DFT results

According to r2SCAN+D4, monoclinic AsS3 (space group C2, monoclinic) has a net spin moment of 0.00 μB per atom.
At the PBEsol+DMFT at 600 K with U = 12 eV, paramagnetic level, Sr2NiO3Cl (space group P4/nmm) (u: 12.0, double counting: following, kelvin: 600) shows a gap in the paramagnetic DMFT spectral function of 0.0 eV, a mass renormalisation factor within DMFT of 3.0, an electronic specific heat coefficient γ per formula unit from dynamical mean-field theory of 36.4 mJ/(mol K²), a largest long-lived local moment along one axis in paramagnetic DMFT of 1.0 μ_B and a maximum root-mean-square z component of the instantaneous local moment in DMFT of 1.50 μ_B.
According to DFT (r2SCAN), tetragonal Cm2Au2In (space group P4/mbm, tetragonal) has a cell volume per atom of 24.6 Å3/atom.
At the DFT (PBE) level, tetragonal Ca4GdMg4 intermetallic (space group I4/mmm, tetragonal) shows a crystallographic density D_x of 2.41 g cm⁻³, an energy above the convex hull of competing phases of 8 meV atom⁻¹, an energy of cohesion of 2.00 eV atom⁻¹ and a DOS at E_F of 0.99 per eV per atom.
According to hybrid DFT (HSE06), rhombohedral barium bismuth iodide (Ba2BiI) (space group R-3m, rhombohedral) has a formation energy of -1.53 eV atom⁻¹.
According to r2SCAN+rVV10, monoclinic BaSF (space group C2/m, monoclinic) has a formation energy of -2.98 eV atom⁻¹.
At the r2SCAN+D4 level, orthorhombic mercury bromide (HgBr2) (space group Cmc21, orthorhombic) shows a cell volume per atom of 32.8 Å3/atom. Experiment gives it a volume of 32.73 Å³/atom (diffraction).
According to r2SCAN+U, triclinic iron vanadium molybdenum oxide (FeVMoO7) (space group P-1, triclinic) has a crystallographic density D_x of 3.63 g cm⁻³.